First-principles data

| Crystal | Symmetry | Case | Method | Remark | Result | experimental value |
|---|---|---|---|---|---|---|
| CoSi | Pmmn | - | PBEsol | - | electronic DOS in a window of about ±0.2 eV centered on the Fermi energy 0.696 states/eV per atom; avg. Fermi velocity vF 2.619 10⁵ m/s; spin polarization P close to the Fermi level 10.18 %; maximum site-projected spin moment 0.368 Bohr magnetons; relative energy vs. the P213 polymorph 207.4 meV per atom | - |
| Al | Fm3̄m | under 8 GPa | EAM (force field) | - | V/N 15.1 Å³ per atom | Al (Fm-3m) at ambient pressure: volume = 16.41 Å³/atom (diffraction) |
| GaN | - | 2D slab | rSCAN | - | ionization potential (IP) 5.63 eV | - |
| In₂NAs | P4̄m2 | - | PBEsol | - | elastic stiffness coefficient c33 103.6 GPa; elastic stiffness coefficient c44 33.93 GPa; νH 0.357; theoretical Vickers hardness (Hv, empirical model) 3.953 GPa; polycrystalline longitudinal elastic wave velocity vl 4.340 km/s; aggregate shear-wave velocity VS 2.046 km/s | - |
| ZrV2TaSi8 | C222 | - | r2SCAN | - | E_f -0.38 eV/atom | - |
| Ni₃Ga | Pm3̄m | - | PBEsol | - | density ρ 9.223 g/cm3; average nearest-neighbor distance 2.501 Å; unit cell dimension a 3.537 Å; average Ni-site bond length (12 nearest neighbors) 2.501 Å | a = 3.585 Å (AuCu3 type) |
| ordered Ta₀.₅Nb₀.₅P | Imm2 | - | LDA | doubtful: it includes the strain energy of another functional's geometry | energy difference ΔE with respect to the C2 ordered configuration -0.297 meV per atom | - |
| β-GaSe | P63/mmc | -2.25% biaxial strain in the (0001) plane | r²SCAN+D3(BJ) | - | V/N 23.7 Å³ per atom | unstrained GaSe (P63/mmc): volume = 24.13 Å³/atom (diffraction) |
| In₄Te₂SeS | P3m1 | biaxial ε∥ = -1.5%, (0001) plane | HSE06@PBE | - | calculated bandgap 0.99 eV | - |
| Sb₂Te₃ | Pnma | - | TPSS | doubtful: it includes the strain energy of another functional's geometry | E_f -0.09 eV/atom | Sb2Te3 (rhombohedral, R-3m): formation enthalpy = -56.5 kJ/mol (298 K) |
| In₃Ga₂As₂Sb₃ | Cm | - | PBEsol | - | V/N 29.4 Å³ per atom | - |
| ordered MoSe₀.₅S₁.₅ | - | 2D slab, -1.6% in-plane biaxial strain | HSE03 | - | calculated lowest direct bandgap 2.190 eV | - |
| AlB₂N₃ | Imm2 | - | PBE | without LO-TO splitting | highest optical phonon frequency at Γ 928 1/cm | - |
| NbWCo₄ | P6̄m2 | - | PET-OMat-S (machine-learned potential) | - | B0 215 GPa | - |
| BC8 Sn | - | - | GFN1-xTB (tight binding) | - | V/N 30.0 Å³ per atom | Sn (I41/amd): volume = 27.05 Å³/atom (diffraction) |
| LaYAl₂O₆ | I4̄2m | - | PBEsol | - | unit cell dimension a 5.262 Å; c-axis length 7.546 Å; density ρ 6.004 g/cm3; average nearest-neighbor distance 1.995 Å; shortest Y–X distance (X in the first shell) 2.328 Å; distance from Y to its farthest first-shell neighbor 2.631 Å | - |
| MnNi₃ | P4/mmm | - | r2SCAN | not the ground state | electronic DOS in a window of about ±0.2 eV centered on the Fermi energy 0.917 states/eV per atom; avg. Fermi velocity vF 3.072 10⁵ m/s; spin polarization P close to the Fermi level -66.62 %; maximum site-projected spin moment 3.506 Bohr magnetons | MnNi3 (Cu3Au type, ordered, Pm-3m): ordered moment = 3.18 μB (for Mn, 298 K, neutron diffraction) |
| Nb₂WCrN₄ | Pmm2 | - | optB88-vdW | doubtful: it includes the strain energy of another functional's geometry | energy difference ΔE with respect to the Fmm2 ordered configuration 22.98 meV per atom | - |
| Ag₂CuSn | Pmn2₁ | biaxial ε∥ = -3.6%, (001) plane | PET-MAD-S 1.6 (machine-learned potential) | - | strain-induced change in total energy 12.34 meV per atom; ⟨σ∥⟩ (tension positive) -2.855 GPa | - |
| Li₂BiH₅ | I4/m | - | LDA | doubtful: the cell's symmetry or starting geometry may have kept it from a lower structure | V/N 13.4 Å³ per atom | - |
| ordered PbSe₀.₂₅Te₀.₇₅ | R3̄m | uniaxial [112̄0] strain of -1.5% | PBEsol | - | calculated bandgap 0.52 eV | - |
| InBP₂ | P4̄m2 | - | LDA | - | E_f 0.02 eV/atom | - |
| WCrGe₂Si₂ | Amm2 | biaxial ε∥ = -1%, (100) plane | MACE-MPA-0 (machine-learned potential) | - | V/N 13.6 Å³ per atom | - |
| PtPdNi₂Si₄ | Pm | - | PBE | doubtful: it includes the strain energy of another functional's geometry | E_f -0.53 eV/atom | - |
| CdIn₂SnO₆ | P6̄m2 | - | PBE+D3(BJ) | - | electronic DOS in a window of about ±0.2 eV centered on the Fermi energy 0.100 states/eV per atom | - |
| Ba₂PbRuO₆ | C2/m | - | PBE | - | E_f -1.66 eV/atom | - |
| Ti₂ZrSnO₈ | I4̄ | uniaxial [001] strain of +2.4% | PBE | - | calculated lowest direct bandgap 2.405 eV | - |
| YLuO₃ | P3m1 | - | SevenNet-l3i5+D3(BJ) (machine-learned potential) | without LO-TO splitting | highest optical phonon frequency at Γ 513 1/cm | - |
| stishovite (SiO₂) | - | uniaxial [110] strain of -3.6% | PBEsol | - | min. optical phonon freq. at Γ (imag. as negative) 208.7 1/cm; mean high-frequency relative permittivity 3.455 | unstrained SiO2 (phase not stated): electronic permittivity = 2.3 (square of refractive index) |
| T2-MgAl₂C₂ | - | biaxial ε∥ = -1.6%, (112̄0) plane | PBEsol | - | unit cell dimension a 3.340 Å; c-axis length 5.680 Å; density ρ 3.060 g/cm3; average nearest-neighbor distance 2.078 Å; shortest C–X distance (X in the first shell) 1.989 Å; distance from C to its farthest first-shell neighbor 2.176 Å | unstrained MgAl2C2 (P-3m1): a = 3.377, c = 5.807 Å (single crystal, single-crystal X-ray diffraction) |
| Cu2InAlO4 | P-3m1 | - | PBE | - | electron effective mass 0.54 m0 | - |
| Mg6S4TeSe | P3 | -3.6% biaxial strain in the (0001) plane, other dimensions held | PBEsol | - | strain-induced change in total energy 25.72 meV per atom; ⟨σ∥⟩ (tension positive) -4.960 GPa | - |